crystal, space group, case, theory, remark, result, expt.
Na2ReCl6, "Fm-3m, No. 225", -, PBE0@PBE, -, theoretical band gap E_g 3.19 eV, -
In2Ga2P3As, R3m, -, r2SCAN, -, cell length a 4.046 Å; cell parameter along the c axis 39.92 Å; D_calc 4.725 g/cm³; average nearest-neighbor distance 2.439 Å, -
SrAl2Te4, "I422, No. 97", -, PBEsol, -, formation energy -0.80 eV per atom, -
ordered W0.5Mo0.5, "Cmmm, No. 65", "(100) in-plane biaxial strain of +2.4%, no out-of-plane cell relaxation", r2SCAN, -, frequency of the lowest Γ-point optical mode (negative values denote imaginary frequencies) 130.7 cm^-1, -
CoTiAl2, "R3m, No. 160", -, EAM (force field), doubtful: it relaxed to a cell whose proportions differ from the given one's by over 8%, frequency of the lowest Γ-point optical mode (negative values denote imaginary frequencies) 93.78 cm^-1, -
Cs4SeS4, "P-43m, No. 215", "biaxial ε_∥ = +4.5%, (111) plane", HSE06@PBE, -, theoretical band gap E_g 1.97 eV, -
Mg2Zn4SSe5, "P3m1, No. 156", "biaxial ε_∥ = -0.8%, (0001) plane", PW91, -, theoretical smallest valence-to-conduction band gap at the same k-point 1.466 eV, -
GaBNSb, Pmm2, -, rev-vdW-DF2, -, V/N 17.0 Å³ per atom, -
ordered Ga0.25Sc0.75N, "Pmm2, No. 25", 8 GPa, PBE, without LO-TO splitting, ω_max(Γ) 681 cm^-1, -
MgCd4S4Se, "I-4m2, No. 119", -, LDA, -, hole effective mass (harmonic mean over directions) 0.338 mₑ, -
LaLuO3 (lanthanum lutetium oxide), "P3m1, No. 156", -, LDA, -, hole effective mass (harmonic mean over directions) 1.145 mₑ, -
MnFeCoNi9, "P4mm, No. 99", -, PBEsol, -, mean density of states in a window of roughly ±0.4 eV centred on E_F 1.086 states/eV per atom; DOS spin polarization near E_F -47.09 %; highest spin moment of any atom 3.215 Bohr magnetons, -
TaNb3C2N2, "I4/mmm, No. 139", "biaxial ε_∥ = -1.5%, (001) plane", r2SCAN, -, "mean density of states in a window of roughly ±0.2 eV centred on E_F 0.381 states/eV per atom; average in-plane normal stress (+ tensile, − compressive) -12.93 GPa", -
trigonal elemental selenium, -, -3% [1-100] uniaxial strain, PET-OMAD-S+D3(BJ) (machine-learned potential), -, V/N 22.1 Å³ per atom, unstrained Se (P3221): volume = 27.10 Å³/atom (diffraction)
WSeS (tungsten sulfide selenide), -, freestanding sheet, PBEsol+SOC, -, hole effective mass (harmonic mean over directions) 0.350 mₑ, -
CoRu, R-3m, -, PBEsol, doubtful, net magnetization 0.29 μ_B/atom, -